DFT results

Compound	Symmetry	Case	Method	Result	experimental value
YS	Fm-3m, no. 225	on the lattice of YSe	PBE	density of states N(E) averaged over approximately E_F ± 0.2 eV 0.548 states/eV per atom; Fermi velocity averaged over the Fermi surface 7.424 10⁵ m/s; arithmetic mean of the Voigt and Reuss shear moduli 28.47 GPa; Young's modulus (Voigt–Reuss–Hill average) 72.04 GPa; elastic modulus C11 119.5 GPa; elastic modulus C12 16.92 GPa	unstrained YS (Fm-3m): Young's modulus = 125.5 GPa (single crystal, isotropic average of ultrasonic single-crystal elastic constants), C11 = 250 GPa, C12 = 20 GPa; unstrained YS (NaCl type, Fm-3m): shear modulus = 48.88 GPa (polycrystal)
rock-salt MgSe	Fm-3m, no. 225	-	r²SCAN	Poisson's ratio (Voigt–Reuss–Hill average) 0.216; v_L (polycrystal) 5.555 km s⁻¹; transverse acoustic velocity v_T in polycrystalline form 3.342 km s⁻¹; Debye temperature (elastic) 402.8 K	-
SiGe	Pmma	-	r²SCAN	V/N 21.3 Å3/atom	-
rhombohedral Al4C3	R-3m, no. 166	at 10 GPa	PBEsol	harmonic average of the effective mass of holes over crystal directions 0.782 m_e; arithmetic mean of the Voigt and Reuss shear moduli 123.0 GPa; Young's modulus (Voigt–Reuss–Hill average) 307.1 GPa; elastic modulus C11 383.7 GPa; elastic modulus C12 159.1 GPa	-
NiAs-type PdTe	-	-2.4% uniaxial strain along [0001]	r²SCAN	in-plane ρλ product 11.67 10⁻¹⁶ Ω m²; ρλ along the c-axis 6.729 10⁻¹⁶ Ω m²; E_strained − E_unstrained 4.194 meV/atom; tension-positive uniaxial stress -2.624 GPa	-
MgZnO2	P3m1	+1.5% uniaxial strain along [0001]	LDA	electron effective mass 0.25 m_e	-
YP	Fm-3m, no. 225	-	r²SCAN	V/N 22.9 Å3/atom	volume = 22.57 Å³/atom (diffraction)
Tl2SiF6	Fm-3m, no. 225	on the lattice of K2SiF6	GLLB-SC	harmonic average of the effective mass of holes over crystal directions 1.737 m_e	-